[DFT-PBEsol] InBiH6 [I4/mmm, #139]: lattice constant a = 5.651 Å, lattice constant c = 8.002 Å, density = 4.287 g/cm³, mean distance to the nearest neighbour = 1.944 Å
[DFT (LDA)] rock-salt vanadium(III) nitride [Fm-3m, #225]: volume = 8 Å³/atom; vs measured: volume 8.79 Å³/atom (diffraction)
[DFT-r2SCAN] ordered PbSe0.5S0.5 [P-4m2, #115] (remark: doubtful): energy of formation = -0.4 eV/atom
[DFT (LDA)] Ta4NbC5 [R-3m], +3% biaxial strain in the (0001) plane, other dimensions held: theoretical band gap = 0.0 eV
[PBE+D3(BJ)] Sb2SSeTe [R3m, #160], +1.5% biaxial strain in the (0001) plane: volume = 27 Å³/atom
[HSE06@PBE] AgH4InO4 [P2/m]: theoretical band gap = 2.1 eV
[DFT (LDA)] zinc-blende Si0.5Ge0.5 [F-43m, #216]: longitudinal speed of sound in a polycrystal = 6.455 km/s, transverse speed of sound in a polycrystal = 3.923 km/s, elastic Debye temperature = 470.9 K
[DFT-r2SCAN] cubic calcium ruthenium trioxide: net moment = 0.4 μB/atom